Formula  Space group  System  Functional  VBM depth below vacuum [eV]  observed
monoclinic Zr4HfSe10  C2/m, monoclinic  freestanding sheet, 1L  r2SCAN+D3(BJ)-ATM  6.0  -
β-TaNO  P21/c  (110) surface, 10.5 Å film  HSE12  6.2  -
Ti5Se4  I4/m  (001) surface, 3.4 Å film  HSEsol  3.7  -
Mn2MgO8  -  freestanding sheet  r2SCAN+rVV10  8.7  -
rhombohedral In5N3As2  R-3m, rhombohedral  (11-20) face, 3.5 Å thick layer  r2SCAN+D4  5.2  -
orthorhombic Cu2Ca3O5  Immm, orthorhombic  (010) face, 7.6 Å thick layer  WC  3.9  -
cubic ZrS2  Fd-3m, cubic  (001) face, 7.7 Å thick layer  r2SCAN+SOC  6.0  ZrS2 (P-3m1): ionisation energy = 6.9 eV (single crystal, (001) face, photoemission threshold)
ZnCdMgTe3  -  (010) slab, ~9 Å thick, indexed on the ordered crystal's axes  vdW-DF-C09  5.5  -